First-principles data

compound & space group & system & theory & V/N [A^3/atom] & observed \\
\hline
In$_{6}$Au$_{4}$K & P$\bar{6}$m2 & - & LAK & 25 & volume 22.70 Å³/atom (293 K, diffraction) \\
CSi$_{3}$ & P3m1 & - & PET-MAD-S 1.6 (machine-learned potential) & 15 & - \\
BiBa$_{2}$ScO$_{6}$ & P4/mmm & +4.5% (001) biaxial strain & DFT (PBEsol) & 16 & - \\
BiMgCeSb & P4/nmm & - & DFT (PBE) & 28 & - \\
Mn$_{4}$TlSbO$_{9}$ & C2/m & - & PBE+U & 14 & - \\
Al$_{2}$Sc$_{4}$GaN$_{7}$ & I4mm & +0.75% (110) biaxial strain & PET-MAD-S 1.6+D3(BJ) (machine-learned potential) & 10 & - \\
Si$_{2}$GeC & P$\bar{4}$m2 & -0.8% uniaxial strain parallel to [110] & DFT (LDA) & 15 & - \\
PdNa$_{2}$C$_{2}$ & P$\bar{3}$m1 & +1% (0001) biaxial strain & DFT (PBEsol) & 18 & - \\